Simulation summary

GeSi3O8 (space group Immm) by HSE06@PBE => theoretical band gap 5.9 eV
wurtzite-derived ZnSiN2 by DFT (LDA) => theoretical band gap 3.7 eV
M'-YTaO4 (space group No. 13), -2% uniaxial strain along [001] by revPBE => theoretical band gap 4.0 eV; vs measured: YTaO4 (P2/c): optical gap 5.1 eV (at an unstated temperature, from absorption and luminescence, on a powder)
Mg4TeSe3 (space group No. 160) by DFT-HSE06 => theoretical band gap 2.4 eV
ScInN2 (space group R-3m) by r²SCAN0 => theoretical band gap 4.2 eV
LaCo2P2 (space group No. 139), on the lattice of LaRu2P2 by DFT-PBEsol => theoretical band gap 0.0 eV; vs measured: unstrained LaCo2P2 (I4/mmm): band gap 0 eV (a metal, no gap)
GeHf5N8 (space group No. 6) by HSE06@PBE => theoretical band gap 2.3 eV
Ge3Si3N8 (space group P31c) by PBE0@PBE => theoretical band gap 5.9 eV
Hg2NBr (space group R3m), at 2 GPa by DFT-PBE => theoretical band gap 0.0 eV
Na2TaNbO6 (space group Amm2), +0.8% uniaxial strain along [010] by HSE06@PBE => theoretical band gap 4.1 eV
K2PtC2 (space group No. 164) by HSE06@PBE => theoretical band gap 1.7 eV
SrHfSb6 (space group Cm), at 1.5 GPa by RPBE => theoretical band gap 0.0 eV
Na3As-type Na3Sb by GW (G₀W₀@PBEsol) => theoretical band gap 0.9 eV; vs measured: band gap 1.1 eV (hexagonal, n-type photocathode)
Ti2Ta2NbCo5 (space group No. 123), -1.5% biaxial strain in the (110) plane by DFT-PBE => theoretical band gap 0.0 eV
WSe3 (space group P4/ncc), -0.5% biaxial strain in the (001) plane by HSE06@PBE => theoretical band gap 0.8 eV
SrZrO3 (space group Imma), +2.4% shear strain between [010] and [001] by HSE06@PBE => theoretical band gap 5.5 eV
Sr2RhO4 (space group No. 139) by DFT (LDA) => theoretical band gap 0.0 eV
TaNb2C3 (space group No. 8), on the lattice of TaNb2N3 by DFT-PBE => theoretical band gap 0.0 eV
Nb2CSi (space group No. 59), at 16 GPa by PW91 => theoretical band gap 0.0 eV
Ga4AlP4As (space group Imm2), +0.8% biaxial strain in the (001) plane by DFT-PBEsol => theoretical band gap 1.3 eV
ZrTiSi4 (space group No. 38), -3.6% biaxial strain in the (100) plane by SCAN => theoretical band gap 0.0 eV
HfTiSi2O8 (space group No. 47), -4.5% biaxial strain in the (010) plane by DFT-PBE => theoretical band gap 1.4 eV
Si2GeO6 (space group No. 21), +1.6% uniaxial strain along [100] by HSE06@PBE => theoretical band gap 6.4 eV
ScGe2SbTe5 (space group No. 156), +1.5% biaxial strain in the (0001) plane, other dimensions held by DFT (LDA) => theoretical band gap 0.4 eV